Simulation summary

* spinel CdIn2O4 in Fd-3m, +1.5% biaxial strain in the (110) plane: PBE V/N 14.6 Å³ per atom; vs observed: unstrained CdIn2O4 (Fd-3m): volume = 13.75 Å³/atom (diffraction)
* MnTe in Fm-3m, cubic, under biaxial strain of +1% in the (111) plane: PBEsol (remark: not the ground state) V/N 22.1 Å³ per atom; vs observed: unstrained MnTe (P63/mmc): volume = 25.08 Å³/atom (diffraction)
* ordered Ta0.625Nb0.375C in R3m, rhombohedral: PET-OMAD-S (machine-learned potential) V/N 11.0 Å³ per atom
* GaAlAsSb in Cm: PBE V/N 26.7 Å³ per atom